DFT results

We ran DFT-HSE06 on RbSbO3 (Pm-3m) and found that its calculated energy band gap is 0.00 eV.

We ran DFT-HSE06 on LiSi6S (C2/m) and found that its calculated energy band gap is 1.36 eV.

We ran DFT-HSE06 on Nd2Ti2O7 (neodymium dititanate) (P2_1) (remark: 4f levels left out) and found that its calculated energy band gap is 4.55 eV.

We ran DFT-PBEsol on Ti2Hg2C (P-3m1) and found that its calculated energy band gap is 0.00 eV.

When cubic perovskite caesium magnesium fluoride is calculated with DD-r2SCANH with spin-orbit coupling, the calculated energy band gap is 11.84 eV.

We ran DFT-r2SCAN on MgGeO3 (magnesium metagermanate) (R32) and found that its calculated energy band gap is 3.87 eV. In the lab, MgGeO3 (Pbca) shows an optical gap of 5.68 eV (polycrystal, 295 K, diffuse reflectance).

When Cs3SbTe3 (R3m) is calculated with DFT-HSE06, the calculated energy band gap is 1.88 eV.

We ran DFT-r2SCAN on PbCdF4 (R-3m) and found that its calculated energy band gap is 3.82 eV.

We ran DFT-r2SCAN on NiAl2 (Fm-3m) and found that its calculated energy band gap is 0.00 eV.

We ran DFT-HSE06 on Sr2AlAsO6 (Fm-3m) and found that its calculated energy band gap is 3.45 eV.

When Na4AgPbBi2 (Pm) is calculated with r2SCAN+rVV10, the calculated energy band gap is 0.00 eV.

We ran DFT-HSE06 on CuSeCN (copper selenocyanate) (P6_3mc) and found that its calculated energy band gap is 3.12 eV.

We ran DFT-r2SCAN on Th5Si3 (P6_3/mcm) and found that its calculated energy band gap is 0.00 eV.

When La2MgGeO6 (R-3) is calculated with DFT-HSE06, the calculated energy band gap is 5.99 eV.

When tetragonal tungsten bronze K2LaNb5O15 (P4/mbm) is calculated with DFT-r2SCAN, the calculated energy band gap is 2.43 eV.

We ran HSE06 with spin-orbit coupling on CdAlSbTe (R3m) and found that its calculated energy band gap is 1.44 eV.